DFT results

Formula; Symmetry; System; Theory; Mean atomic volume [Å³ per atom]; lab value
TaAl; Cmmm; -; PBEsol; 16.4; -
CeOHI; R-3m, #166; -; r2SCAN+D3(BJ); 18.5; -
Si5CGe4; I-4m2, #119; pressurized to 12 GPa; r2SCAN; 16.9; -
Zn4Cu6VTa; I4/mmm, #139; -; PET-OMAD-S (machine-learned potential); 12.6; -
BaPdAs; P-6m2; -; LDA; 24.7; -
Ga3La2Ca; P4/mmm, #123; +2.4% axial strain in the [001] direction; r2SCAN; 26.1; -
YNiB2; Amm2; -; PET-OMat-S (machine-learned potential); 13.6; -
Nb2MoTaTi2C6; C2, #5; -1% (001) biaxial strain; PET-MAD-S 1.6 (machine-learned potential); 10.6; -
Mg2SiGeSb4; I-4; -; SG4; 30.3; -
carborundum (SiC); P3m1, #156; -1.5% axial strain in the [11-20] direction; PBEsol; 10.2; unstrained SiC (R3m): volume = 10.33 Å³/atom (diffraction)
SnTiZrS6; P3m1, #156; -2% axial strain in the [11-20] direction; HSE06+D3(BJ); 20.1; -
InGa3N4; Pm; -; GFN1-xTB (tight binding); 13.9; -
Al5P2AsSb2; R3m, #160; -2% (0001) biaxial strain; PBEsol; 23.5; -
KHTe; P2_1/m, #11; -; r2SCAN50+SOC; 30.8; -
body-centered cubic elemental tantalum; -; -1% (111) biaxial strain; EAM (force field); 17.8; unstrained Ta (Im-3m): volume = 18.01 Å³/atom (diffraction)
WGe; P213; -4.5% uniaxial strain along [111]; SevenNet-l3i5 (machine-learned potential); 15.4; -
Be2HgZnTe4; Pmm2; -; r2SCAN+rVV10; 26.6; -
Al3Ag4; Immm, #71; -; PET-MAD-S 1.6 (machine-learned potential); 16.4; -
ordered Cd0.4Zn0.6; P-3m1, #164; -; HSE06; 20.0; -
Zn2Mg2TeS3; Cm, #8; -; r2SCAN+D4; 23.1; -
RuSrP; P4/nmm, #129; -; MACE-MPA-0 (machine-learned potential); 24.4; -
PtRh; R-3m, #166; -; PBEsol; 14.3; -
Cd2Sn2BiAs3; C2; -; r2SCANh; 30.3; -
t-hafnium(IV) oxide; -; -; r2SCAN; 10.9; HfO2 (P21/c): volume = 11.53 Å³/atom (diffraction)